DFT results

- orthorhombic Ag3 Al3 Mo1 Ti1 in Pmmm: PBEsol average volume per atom 15.9 Å³/atom
- rock-salt PuSb: HSE12 net magnetization 2.53 Bohr magnetons per atom [measured: saturation moment per atom = 0.34 μB (single crystal, 5 K, SQUID magnetization)]
- UCr<sub>6</sub>P<sub>4</sub> in P-6m2: r2SCAN density of electronic states g(E) within roughly 0.4 eV on either side of the Fermi level 1.106 states/eV per atom
- FeSb<sub>2</sub>O<sub>6</sub>, (100)-oriented film, ~9 Å thick, outermost O replaced by Se: r2SCAN electron work function 5.37 eV
- TiRuAl5 in P4/mmm, Hf substituting for Ti, 1 in 4: PBEsol energy of substitution -0.14 eV
- ScPt<sub>4</sub>Al<sub>3</sub> in R-3m, neutral Sc vacancy, 32-atom simulation cell: HSE12s density of electronic states g(E) within roughly 0.4 eV on either side of the Fermi level 0.278 states/eV per atom
- ZrSe<sub>2</sub> in R-3m, nanosheet, N = 3 layers: r2SCAN+D3(BJ)-ATM valence band maximum below the vacuum level 5.95 eV [measured: ZrSe2 (P-3m1): ionisation energy = 6.12 eV (single crystal, (001) face, photoemission)]
- AgCu<sub>8</sub> in R-3: PET-OMAD-S (machine-learned potential) average volume per atom 12.0 Å³/atom